Task: estimate the PBEsol+D3 result for cubic AlGa3P4 (P-43m).
Answer: volume 20.3 Å³ per atom

Task: estimate the PBE result for rhombohedral Li2TaNbO6 (R3).
Answer: volume 10.8 Å³ per atom

Q: What does PBE give for Ruddlesden–Popper Cs2CdCl4?
A: The volume is 35.4 Å³ per atom.
In the lab, it shows a volume of 33.36 Å³/atom (diffraction).

Q: What does LDA give for 1T-HfSe2 (P-3m1)?
A: The volume is 22.9 Å³ per atom.

Task: estimate the PBE+D3(BJ) result for hexagonal TaMo2SnS8 (P-6m2).
Answer: volume 18.7 Å³ per atom

Q: What does r2SCAN give for monoclinic HgInGaSe4 (C2)?
A: The volume is 27.5 Å³ per atom.

Q: What does PBEsol give for hexagonal Ag3Cd (P63/mmc)?
A: The volume is 17.3 Å³ per atom.

Task: estimate the rev-vdW-DF2 result for orthorhombic Ge2NBr (Pmn21).
Answer: volume 19.3 Å³ per atom

Task: estimate the rigid-ion Morse (force field) result for ZnGeO3 (C2/c).
Answer: volume 13.3 Å³ per atom

Task: estimate the PET-OMat-S (machine-learned potential) result for Na3LiAgCl3Br2 (Imm2).
Answer: volume 23.3 Å³ per atom

Task: estimate the PET-OMAD-S (machine-learned potential) result for orthorhombic CGeSi4 (Imm2).
Answer: volume 16.6 Å³ per atom

Q: What does PET-OMAD-S (machine-learned potential) give for WSO2 (P4/mmm)?
A: The volume is 16.9 Å³ per atom.